DFT results

When UB4 (space group P4/mbm) is calculated with GGA-PBE, the lattice constant a is 7.034 Å and the lattice constant c is 3.956 Å. Experimentally, it has a = 7.08, c = 3.978 Å (ThB4 type, X-ray diffraction).
When Pt (space group Fm-3m) is calculated with revPBE, the volume is 15.8 Å³/atom. As measured, it has a volume of 15.08 Å³/atom (diffraction).